DFT results

With HSE03, we obtain for a 2D sheet of GeBi2Se4 (space group R3m) (1-layer slab) (remark: doubtful) an ionization potential of 5.1 eV.

With PBEsol, we obtain for the (11-20) surface of Zn3SSeTe (space group P3m1) (6.1 Å film) an ionization potential of 5.6 eV.

With r²SCAN, we obtain for the (11-20) surface of Si2GeSn (space group P3m1) (6.2 Å film, hydrogen-capped) an ionization potential of 5.3 eV.

Calculations on the (001) surface of rutile HfO2 (space group P42/mnm) (4.8 Å thick film) with PBEsol yield an ionization potential of 4.8 eV.

Experimentally, the (001) surface of TiO2 (P42/mnm) has an ionisation energy of 7.57 eV (single crystal, (001) face, UPS work function plus XPS valence-band edge). Calculations on the (001) surface of rutile TiO2 (space group P42/mnm) (4.5 Å film) with PBE yield an ionization potential of 5.4 eV.

With PBE+D3, we obtain for the (0001) surface of gallium aluminum oxide (GaAlO3) (space group R-3) (8.9 Å thick film) an ionization potential of 6.6 eV.

Calculations on a 2D sheet of BiSbTe3 (space group P2/m) (2-layer stack) with PBE+D3(BJ) yield an ionization potential of 4.8 eV.

With LDA, we obtain for the (10-10) surface of 2H-SiC (13.4 Å slab, dangling bonds saturated with H) an ionization potential of 4.9 eV.